{"compound": "Pt3CuAu2La2", "space_group": "Cm, No. 8", "method": "PET-MAD-S 1.6 (machine-learned potential)", "E_f [eV atom⁻¹]": -0.7}
{"compound": "beta-Si3N4", "system": "cadmium at the silicon position (Cd_Si), 1-in-18 replacement", "method": "DFT (r2SCAN)", "substitutional energy [eV]": 8.6}
{"compound": "ZrCu2F8", "space_group": "I422, No. 97", "system": "(1 0 1) surface plane, 9.4 Å thick", "method": "hybrid DFT (HSE06)", "highest spin magnetic moment among all atomic sites [Bohr magnetons]": 0.836}
{"compound": "W5Nb2C7", "space_group": "P-6m2, No. 187", "system": "nitrogen at the carbon position (N_C) (site 2 of 4), dopant: N, 3.57%", "method": "DFT (PBEsol)", "electronic density of states near the Fermi level (within about 0.4 eV) [states/eV per atom]": 0.319}
{"compound": "Cd5S2Se3", "space_group": "Cm, No. 8", "method": "hybrid DFT (HSE06)", "cell length a [Å]": 7.395, "lattice parameter b [Å]": 4.269, "c-axis length [Å]": 17.63}
{"compound": "Ti5Ge3N", "space_group": "P6_3/mcm, No. 193", "system": "neutral interstitial oxygen atom (O_i), 36-atom cell, chemical potentials of the pure elements", "method": "DFT (PBEsol)", "E_f [eV]": -1.4}
{"compound": "Rh4PtAl5", "space_group": "P4/mmm", "system": "(110) surface, 4.2 Å film", "method": "hybrid DFT (HSE06)", "work function φ [eV]": 4.8}
{"compound": "Ag2B2SSe3", "space_group": "C2", "method": "PBEsol+D3(BJ)", "remark": "doubtful", "harmonic average of the effective mass of holes over crystal directions [m₀]": 0.723}
{"compound": "AgAu", "space_group": "Pmma, No. 51", "method": "SevenNet-l3i5 (machine-learned potential)", "volume per atom [Å³ per atom]": 18}
{"compound": "Mg2SeS", "space_group": "Fmm2", "method": "DFT (PBEsol)", "Debye characteristic temperature from elastic data [K]": 210.7}
{"compound": "MgPt2Al", "space_group": "I4/mmm", "system": "neutral Pt vacancy, 32-atom cell, from the pure elements", "method": "optB88-vdW", "remark": "doubtful: it includes the strain energy of another functional's geometry", "E_f [eV]": 1.9}
{"compound": "Au4MnHf", "space_group": "P4/mmm, No. 123", "system": "tungsten at the hafnium position (W_Hf), 1-in-4 replacement", "method": "PBEsol+DMFT", "largest persistent d-electron local moment in the paramagnet [Bohr magnetons]": 3.929, "largest instantaneous d-shell magnetic moment [Bohr magnetons]": 4.012}
{"compound": "Rh2ScYTe2", "space_group": "P-4m2, No. 115", "method": "mBEEF", "volume per atom [Å³ per atom]": 21}
{"compound": "FeBiO3", "space_group": "R-3, No. 148", "system": "tin at the bismuth position (Sn_Bi), 1-in-8 replacement", "method": "DFT (r2SCAN)", "net spin magnetization integrated over the cell [Bohr magnetons]": 1, "highest spin magnetic moment among all atomic sites [Bohr magnetons]": 4.060}
{"compound": "Pd2Si", "space_group": "P31m", "system": "Co substituting for Pd (4-fold site), 1 in 18", "method": "r²SCAN+rVV10", "substitutional energy [eV]": 0.9}
{"compound": "Al6Ru", "space_group": "Cmcm, No. 63", "system": "magnesium at the ruthenium position (Mg_Ru), 1-in-4 replacement", "method": "HSE03+SOC", "electronic density of states near the Fermi level (within about 0.4 eV) [states/eV per atom]": 0.335}
{"compound": "Sr8AuP5", "space_group": "I-4", "system": "As substituting for P (site 2 of 2), 1 in 10", "method": "r²SCAN+D4", "substitutional energy [eV]": -0.2}
{"compound": "Zn3Mg4", "space_group": "P6_3/m, No. 176", "system": "(0001) surface plane, 9.2 Å thick", "method": "hybrid DFT (HSE06)", "work function φ [eV]": 3.9}
{"compound": "chalcopyrite AlCuTe2", "system": "tantalum at the aluminum position (Ta_Al), 1-in-8 replacement", "method": "HISS", "computed largest energy gap near the Fermi level [eV]": 1.645, "computed energy of the lowest unoccupied state relative to the highest occupied state [eV]": 1.645, "net spin magnetization integrated over the cell [Bohr magnetons]": 2, "highest spin magnetic moment among all atomic sites [Bohr magnetons]": 1.393, "experiment": "undoped AlCuTe2 (I-42d): band gap 2.06 eV"}
{"compound": "PtCoF6", "space_group": "R-3, No. 148", "system": "(10-10) surface plane, 5.8 Å thick", "method": "HISS", "remark": "doubtful", "electron affinity (EA) [eV]": 8.3}
{"compound": "SnPb2S2Te", "space_group": "P-3m1, No. 164", "system": "neutral tin-on-lead antisite defect (Sn_Pb), 24-atom cell, chemical potentials of the pure elements", "method": "MACE-MPA-0 (machine-learned potential)", "E_f [eV]": 0.2}
{"compound": "AlFe6Ge", "space_group": "P4/mmm, No. 123", "method": "DFT (PBEsol)", "electronic density of states near the Fermi level (within about 0.4 eV) [states/eV per atom]": 0.709, "spin polarization near EF [%]": -43.53, "highest spin magnetic moment among all atomic sites [Bohr magnetons]": 2.315}
{"compound": "Nb3S4", "space_group": "P6_3/m, No. 176", "system": "platinum at the niobium position (Pt_Nb), 1-in-12 replacement", "method": "hybrid DFT (HSE06)", "remark": "doubtful: it includes the strain energy of another functional's geometry", "substitutional energy [eV]": 3.0}
{"compound": "Sn2Pb2S3Se", "space_group": "R-3m, No. 166", "method": "DFT (PBEsol)", "elastic stiffness c44 [GPa]": 51.38, "polycrystalline Poisson's ratio ν (Hill average)": 0.266, "longitudinal wave velocity of the polycrystalline aggregate [km/s]": 3.892, "aggregate shear-wave velocity VS [km/s]": 2.199, "Debye characteristic temperature from elastic data [K]": 247.9}
{"compound": "Ni3CoFe", "space_group": "I4mm, No. 107", "system": "(1 1 0) surface plane, 3.5 Å thick", "method": "DFT (r2SCAN)", "work function φ [eV]": 4.7}
{"compound": "RuRhCoAl", "space_group": "P3m1", "system": "neutral Al-on-Rh antisite, 36-atom cell", "method": "DFT (r2SCAN)", "electronic density of states near the Fermi level (within about 0.4 eV) [states/eV per atom]": 0.677, "spin polarization near EF [%]": -19.20, "highest spin magnetic moment among all atomic sites [Bohr magnetons]": 2.132}
{"compound": "InAg2Au3", "space_group": "Pmmn, No. 59", "system": "(1 0 0) surface plane, 4.8 Å thick", "method": "DFT (PBEsol)", "remark": "doubtful", "work function φ [eV]": 4.7}
{"compound": "Al5Ni2CoRu2", "space_group": "P4/mmm, No. 123", "system": "(1 1 0) surface plane, 6.2 Å thick", "method": "DFT (PBEsol)", "computed band gap [eV]": 0.0}
{"compound": "Al2CoY", "space_group": "Cmcm, No. 63", "system": "(0 0 1) surface plane, 3.5 Å thick", "method": "DFT (r2SCAN)", "work function φ [eV]": 3.6}
{"compound": "Ga2NP", "space_group": "Pmc21", "system": "(110) surface, 6.1 Å film", "method": "HISS", "computed direct gap Eg,dir [eV]": 3.249}
{"compound": "PtRu6Ta5", "space_group": "Immm, No. 71", "system": "(0 0 1) surface plane, 6.3 Å thick", "method": "DFT (r2SCAN)", "computed band gap [eV]": 0.0}
{"compound": "MnSn2Te4", "space_group": "C2/m, No. 12", "system": "(1 1 0) surface plane, 11.7 Å thick", "method": "DFT (LDA)", "work function φ [eV]": 4.8}